Simulation summary

monoclinic Lu2Hf2O7 (C2/m) (start: r²SCAN) was studied in G0W0@r2SCAN, where its least direct gap by G0W0 from r2SCAN equals 6.64 eV and its excess of the least direct gap over the band gap by G0W0 from r2SCAN equals 0.34 eV. α-Ga2O3 (R-3c) (start: r²SCAN) was studied in G0W0@r2SCAN, where its least direct gap by G0W0 from r2SCAN equals 5.13 eV and its excess of the least direct gap over the band gap by G0W0 from r2SCAN equals 0.25 eV. Experiment gives Ga2O3 (R-3c) a smallest direct gap of 5.32 eV (corundum). gamma-TaON (start: r²SCAN) was studied in G0W0@r2SCAN, where its least direct gap by G0W0 from r2SCAN equals 3.74 eV and its excess of the least direct gap over the band gap by G0W0 from r2SCAN equals 0.25 eV. Experimentally, it has a smallest direct gap of 2.59 eV (powder, optical). Within G0W0@r2SCAN, monoclinic Mg2Si5N8 (Cc) (start: r²SCAN) is found to have a least direct gap by G0W0 from r2SCAN of 5.52 eV and an excess of the least direct gap over the band gap by G0W0 from r2SCAN of 0.09 eV.